Computed values

Within r2SCAN, lutetium ruthenium tungsten oxide (Lu₁₅RuW₈O₄₈) (P2, #3) is found to have a formation energy per atom of -3.1 eV atom⁻¹.
Within a learned potential, on a structure that the potential relaxed and DFT didn't, ScHfNbAl₃ intermetallic (R3m, #160) is found to have a V_MLIP (MLIP-relaxed geometry, not DFT-relaxed) of 18.47 A^3/atom, an E_f (MLIP energy and geometry, not DFT-relaxed) of -0.417 eV atom⁻¹ and a MLIP energy above competing phases (MLIP-relaxed structure, no DFT relaxation) of 33 meV atom⁻¹.
Within r2SCAN, the Cu₂AlBTe₄ (211) surface (I4̄, #82) (remark: may be polar) is found to have a specific surface energy of 0.5 J/m^2.
Within G0W0 from r²SCAN (with r²SCAN's spin-orbit coupling added), As₂S₅ (Fdd2, #43) is found to have a theoretical G0W0+SOC direct band gap of 3.58 eV and a theoretical direct QP gap minus fundamental QP gap (G_0W_0, SOC included) of 0.12 eV.
Cs₁₈O₅Te₃ (P2₁/m, #11) was studied in r2SCAN, where its formation energy per atom equals -1.1 eV atom⁻¹.
Within r²SCAN+rVV10, scandium tin sulfide (Sc₂SnS₄) (C2/m, #12) is found to have a G of 35 GPa and a modulus of elasticity in tension of 87 GPa.
GdAg₇Mn₇InF₄₈ (P1, #1) was studied in r²SCAN+U (remark: the magnetic order is undecided), where its magnetic energy difference ΔE = E_other − E_FM (lowest-energy other order) equals -14 meV per magnetic atom.
Within r2SCAN, aluminum vanadium oxide (AlV₃O₉) (C2/c, #15) is found to have a volume of 15 A^3/atom.
tantalum gold nitride (Ta₆Au₃N₂) (C2/m, #12) was studied in r2SCAN, where its compression modulus equals 218 GPa.
Within r2SCAN, W5B6 (P63/mmc) is found to have a D_calc of 13.61 g cm⁻³, a signed distance to the hull of all other phases (positive above) of 369 meV atom⁻¹, an E_coh of 7.01 eV atom⁻¹ and a density of states at the Fermi level of 0.60 per eV per atom.
Within r2SCAN, the (201) surface of Mg5Ag9 (Cm) is found to have a specific surface energy of 1.0 J/m^2.
AgW₁₉Te₆Se₃₂ (R3, #146) was studied in r²SCAN+rVV10 (remark: the magnetic order is undecided), where its magnetic moment per atom equals 0.0 Bohr magnetons per atom.
Within r²SCAN+rVV10, the Al₃AsP₂ (110) surface (Cmc2₁, #36) is found to have a specific surface energy of 1.0 J/m^2.
the α-Rh₂O₃ (0001) surface was studied in r2SCAN, where its specific surface energy equals 1.6 J/m^2.
Within r2SCAN, the (201̄) surface of niobium gallium silicide (Nb₃GaSi₅) (C2, #5) is found to have a work function of 4.3 eV.
Within r2SCAN, Y2Zr3Ta2C6 (R-3m) is found to have a formation energy per atom of -0.8 eV atom⁻¹.
NaWO3 (C2/m) (compare: mixture) was studied in BEEF-vdW, where its DFT formation energy E_form (BEEF-vdW) equals -2.069 eV atom⁻¹, its standard deviation σ_BEEF of the formation energy E_f equals 0.266 eV atom⁻¹, its ensemble spread of the energy of decomposition into competing phases equals 20 meV atom⁻¹ and its fraction of the ensemble in which it is lower in energy than the mixture of competing phases equals 0.00 %.
InAl3Sb4 (Pmn21) was studied in r2SCAN, where its electronic part of the relative permittivity at the r²SCAN level equals 10.81.
Sr4Be2Sb2S3 (P-3m1) was studied in r²SCAN+rVV10, where its D_calc equals 4.19 g cm⁻³, its signed distance to the hull of all other phases (positive above) equals 38 meV atom⁻¹ and its E_coh equals 4.30 eV atom⁻¹.
Within PBEsol, KSc₂₁B₂₄Sb₆N₆ (P6̄2m, #189) is found to have a magnetic moment per atom of 0.0 Bohr magnetons per atom.
WSi₂P₄ (R3m, #160) was studied in r2SCAN, where its D_calc equals 4.52 g cm⁻³ and its E_coh equals 4.72 eV atom⁻¹.
The (101̄0) surface of tantalum tungsten carbide (Ta₂WC₃) (P6₃mc, #186) was studied in PBEsol, where its specific surface energy equals 3.0 J/m^2.
Within B3LYP, Bi₅GaGeSi₅O₂₁ (P1, #1) is found to have a formation energy per atom of -2.1 eV atom⁻¹.
Within HSEsol, ordered Sc₀.₂Al₀.₈N (R3m, #160) is found to have a theoretical electronic band gap of 2.6 eV. Measurements on Sc0.2Al0.8N (wurtzite, P63mc) find a band gap of 5.4 eV (film, optical absorption).
ScVO4 (Cmcm) was studied in HSE06, where its volume equals 13 A^3/atom. In experiments on ScVO4 (I41/amd), the volume is 11.79 Å³/atom (296 K, diffraction).
TaW₄ intermetallic (I4/m, #87) was studied in PBEsol, where its magnetic moment per atom equals 0.0 Bohr magnetons per atom.
Within HSEsol, Cu₁₆Zn₈Sn₈OTe₇Se₂₄ (Cm, #8) is found to have a formation energy per atom of -0.5 eV atom⁻¹.
Within r2SCAN, MgGa₂GeN₄ (Pmn2₁, #31) is found to have a volume of 12 A^3/atom.
Hf₂N₂Po (P2₁/m, #11) was studied in HSE06, where its theoretical electronic band gap equals 1.3 eV.
The (111) surface of strontium cobalt fluoride (SrCo₂F₆) (Cm, #8) was studied in r2SCAN, where its specific surface energy equals 0.6 J/m^2.
Within PET-MAD, in a cluster expansion on structures that the potential relaxed and DFT didn't, LiMgScTeO₆ (R3, #146) (pair: Li Mg) is found to have an order–disorder transition temperature from an MLIP-based cluster expansion of 580 K, a complete disordering temperature (MLIP-based cluster expansion) of 3180 K, an antisite concentration at 1000 K from a cluster expansion fitted to a machine-learned potential of 33.2 % and an ordering energy ΔE_ord (CE trained on ML potential energies) of 8 meV atom⁻¹.
Within r2SCAN, L12 Ni₃Pd is found to have a G of 80 GPa and a modulus of elasticity in tension of 211 GPa.